Crystal & Symmetry & System & expt. & Theory & Remark & Result \\
\hline
SrSc2F8 & I-42m & - & - & r2SCAN & - & ΔH$_{f}$ -4.23 eV atom⁻¹ \\
AlSi$_{2}$P & I$\bar{4}$2d, no. 122 & - & - & HSE06 & - & computed lowest direct bandgap 1.21 eV \\
Pb$_{2}$TiO$_{7}$Se$_{2}$ClF & P2$_{1}$, no. 4 & - & - & r2SCAN+rVV10 & - & incompressibility 53 GPa \\
MnFeAl & P4/nmm & - & - & r2SCAN & - & maximum local magnetic moment 3.55 μ_B; saturation magnetisation μ_0M_s 0.00 T; abs(P(E$_{F}$)) 0.00 %; energy change from FM to the most stable non-FM ordering -5 meV per magnetic atom \\
NbHf$_{4}$ScSi$_{4}$ & Pm, no. 6 & - & - & r2SCAN & - & volume per atom 17.8 A^3/atom \\
UPaC$_{2}$ & R$\bar{3}$m, no. 166 & - & - & r2SCAN & - & ρ$_{calc}$ 12.88 g/cm³; formation energy ΔE$_{cp}$ relative to the most competing phases 6 meV per atom; cohesive energy E$_{c}$ 7.18 eV atom⁻¹; DOS at E$_{F}$ 0.80 per eV per atom \\
hexagonal InSc$_{3}$ & - & - & density 4.38 g/cm³ (hexagonal) & r2SCAN & - & ρ$_{calc}$ 4.48 g/cm³; formation energy ΔE$_{cp}$ relative to the most competing phases -24 meV per atom; cohesive energy E$_{c}$ 4.00 eV atom⁻¹; DOS at E$_{F}$ 0.77 per eV per atom \\
Na$_{2}$LiMgCO$_{7}$P & P2$_{1}$/m, no. 11 & - & - & r2SCAN+U & - & magnetic moment 0.00 μ_B/atom \\
AgV2O6 & P-1 & - & - & HSE06 & the magnetic order is undecided & maximum local magnetic moment 0.54 μ_B; saturation magnetisation μ_0M_s 0.09 T \\
KHCO$_{3}$ & P2$_{1}$/c, no. 14 & - & volume 12.80 Å³/atom (diffraction) & r2SCAN+rVV10 & - & volume per atom 12.1 A^3/atom \\
KMgPO$_{4}$·6H$_{2}$O & Pmn2$_{1}$, no. 31 & - & - & r2SCAN+rVV10 & - & magnetic moment 0.00 μ_B/atom \\
Sc3GeSe2 & Immm & (001) surface & - & r2SCAN & - & surface energy σ 0.87 J/m^2 \\